{"compound": "Mo7 Ta1", "space_group": "C2/m", "method": "r2SCAN", "atomic volume [Å3/atom]": 15.9}
{"compound": "Ag1 O6 Ti2 Y1", "space_group": "I-42m", "method": "MACE-MPA-0+D3(BJ) (machine-learned potential)", "atomic volume [Å3/atom]": 11.3}
{"compound": "TiSiO4 (titanium orthosilicate)", "space_group": "Cmmm", "system": "-1% biaxial strain in the (001) plane", "method": "r2SCAN", "atomic volume [Å3/atom]": 9.0}
{"compound": "P1 Pb1 Sb1 Zn2", "space_group": "P4mm", "system": "at 1 GPa", "method": "MACE-MPA-0 (machine-learned potential)", "atomic volume [Å3/atom]": 25.3}
{"compound": "6H-zinc sulphide", "system": "started as P63mc (form 2)", "method": "SevenNet-l3i5+D3(BJ) (machine-learned potential)", "atomic volume [Å3/atom]": 19.5, "measured": "ZnS (8-layer polytype, P63mc): volume 19.71 Å³/atom (diffraction)"}
{"compound": "Ge1 O6 Sn1 Ti2", "space_group": "P4/mmm", "method": "PBEsol", "atomic volume [Å3/atom]": 11.6}
{"compound": "Cd2Zn3SeTe4", "space_group": "R3m", "system": "at 0.5 GPa", "method": "r2SCAN", "atomic volume [Å3/atom]": 29.6}
{"compound": "CdI2-type titanium ditelluride", "system": "at 4 GPa", "method": "optB88-vdW", "atomic volume [Å3/atom]": 25.6, "measured": "TiTe2 (P-3m1) at ambient pressure: volume 26.76 Å³/atom (diffraction)"}
{"compound": "La1 N2 O1 Ta1", "space_group": "Fmmm", "method": "PBE", "atomic volume [Å3/atom]": 13.3}
{"compound": "Ge1 Pd3", "space_group": "Fm-3m", "system": "at 15 GPa", "method": "r2SCAN", "atomic volume [Å3/atom]": 13.8}
{"compound": "VAlO3", "space_group": "R-3", "system": "-1.5% biaxial strain in the (0001) plane", "method": "MACE-MPA-0 (machine-learned potential)", "atomic volume [Å3/atom]": 9.5}
{"compound": "Al2 La1 O6 Y1", "space_group": "R32", "method": "PBEsol", "atomic volume [Å3/atom]": 10.5}
{"compound": "Ga2TeS", "space_group": "R-3m", "method": "PET-OMat-S (machine-learned potential)", "atomic volume [Å3/atom]": 22.3}
{"compound": "WMoSi4", "space_group": "C2/m", "system": "+2% biaxial strain in the (001) plane", "method": "PET-OMAD-S (machine-learned potential)", "atomic volume [Å3/atom]": 13.7}
{"compound": "Ba2 O6 Sn1 Ti1", "space_group": "P4mm", "system": "+1% biaxial strain in the (001) plane", "method": "PBE", "atomic volume [Å3/atom]": 14.1}
{"compound": "Ge2ScGaTe5", "space_group": "P3m1", "method": "rev-vdW-DF2", "atomic volume [Å3/atom]": 27.9}